DFT results

[PBEsol] GaBNP (Cm, #8): N(E) within ~0.2 eV of EF = 0.139 states/eV per atom
[PBE] TiSe2, sheet: average nearest-neighbor distance = 2.565 angstrom, thickness between the outermost atoms = 3.102 angstrom, unit-cell parameter a = 3.539 angstrom, average Ti-site bond length (6 nearest neighbors) = 2.565 angstrom
[PBE] MoNa2Cl3Br3 (R3m, #160): N(E) within ~0.2 eV of EF = 0.604 states/eV per atom, spin polarisation near the Fermi level = 100 %, largest local magnetic moment (spin contribution) = 1.682 μ_B
[SevenNet-0 (machine-learned potential)] Bi4In2Ca3 (Pnnm, #58): lowest ω_opt(Γ) (< 0 if imaginary) = 14.92 1/cm
[MACE-MPA-0 (machine-learned potential)] copper antimony diselenide (CuSbSe2) (P3m1, #156): formation energy from the elements = -0.05 eV atom⁻¹; vs experiment: CuSbSe2 (Pnma): formation enthalpy -98.4 kJ/mol, or -0.255 eV per atom (at 298 K, by electromotive force measurements)
[PET-OMAD-S (machine-learned potential)] ordered InP0.5As0.5 (Pm, #6), Pm order with 44% unlike pairs: Voigt–Reuss–Hill shear modulus = 27.92 GPa, VRH Young's modulus = 72.34 GPa, Poisson's ratio (Hill) = 0.295, calculated Vickers hardness (empirical relation) = 4.216 GPa, aggregate compressional wave velocity VP = 4.300 km s⁻¹, transverse wave speed cT in a polycrystalline solid = 2.317 km s⁻¹
[rev-vdW-DF2] NbHfCN (P4/mmm, #123): elastic Debye temperature θD = 606.3 K
[r²SCAN+D3(BJ)] ordered In0.5Ga0.5Se (P-6m2, #187), -0.8% biaxial strain in the (0001) plane: unit-cell parameter a = 3.850 angstrom, unit-cell parameter c = 16.63 angstrom, ρ = 5.327 g/cm³, average nearest-neighbor distance = 2.533 angstrom, distance from gallium to the closest atom in its first coordination shell = 2.434 angstrom, longest Ga bond length in the first coordination shell = 2.486 angstrom
[LDA] germanium dioxide (GeO2) (C222_1, #20) (remark: doubtful): directionally averaged hole effective mass (harmonic mean) = 3.040 m₀
[rev-vdW-DF2] Pb2Si6C7Ge (P3m1, #156), -2.4% biaxial strain in the (0001) plane: N(E) within ~0.4 eV of EF = 0.156 states/eV per atom, strain energy per atom = 18.47 meV atom⁻¹, ⟨σ∥⟩ (tension positive) = -8.289 GPa
[PBEsol] MoO3, sheet, +2.25% biaxial strain in its plane: valence band maximum below the vacuum level = 8.60 eV
[LDA] B2 AuLu: N(E) within ~0.2 eV of EF = 0.487 states/eV per atom, mean Fermi velocity ⟨vF⟩ = 7.065 10⁵ m/s
[r²SCAN] Zn2Pb3SeTe4 (C2/m, #12), +0.8% uniaxial strain along [100]: computed bandgap energy = 0.55 eV
[vdW-DF-cx] wurtzite magnesium selenide: formation energy from the elements = -1.30 eV atom⁻¹; vs experiment: MgSe (NaCl type (B1), Fm-3m): formation enthalpy -272 kJ/mol (298 K)
[r²SCAN] tin nitride (Sn3N4) (P31c, #159): lowest ω_opt(Γ) (< 0 if imaginary) = 68.26 1/cm
[PBE] NbTa2PO10 (Pm, #6): ρ = 5.733 g/cm³, average nearest-neighbor distance = 1.775 angstrom, unit-cell parameter a = 4.044 angstrom, b = 3.779 angstrom, unit-cell parameter c = 12.24 angstrom, lattice parameter β (conventional cell) = 90.58 deg
[Stillinger-Weber (force field)] ordered Cd0.5Zn0.5Te (R3m, #160): V/N = 31.0 Å³ per atom
[PBEsol] ReCrW2O12 (Imm2, #44): magnetization M = 0.03 μ_B/atom
[PBE] Bi2Mg2Ca (P-3m1, #164), on the lattice of CaMg2Sb2: computed direct band gap = 0.689 eV
[PBEsol] SnAlCe (I4_1md, #109), -0.8% biaxial strain in the (001) plane: unit-cell parameter a = 4.318 angstrom, unit-cell parameter c = 15.85 angstrom, ρ = 6.423 g/cm³, average nearest-neighbor distance = 2.813 angstrom, distance from cerium to the closest atom in its first coordination shell = 3.312 angstrom, longest Ce bond length in the first coordination shell = 3.441 angstrom
[PBE] NbIr3 (Pm-3m): lowest ω_opt(Γ) (< 0 if imaginary) = 131.4 1/cm
[r²SCAN+rVV10] SbBN2 (P-6m2) (remark: doubtful: it includes the strain energy of another functional's geometry): formation energy from the elements = 1.75 eV atom⁻¹
[PET-OMat-S (machine-learned potential)] NbTa2N3 (P-6m2, #187): formation energy from the elements = -0.95 eV atom⁻¹
[revTPSS] MoAl3 (P4/mmm), on the lattice of CoAl3: N(E) within ~0.2 eV of EF = 0.510 states/eV per atom, mean Fermi velocity ⟨vF⟩ = 5.429 10⁵ m/s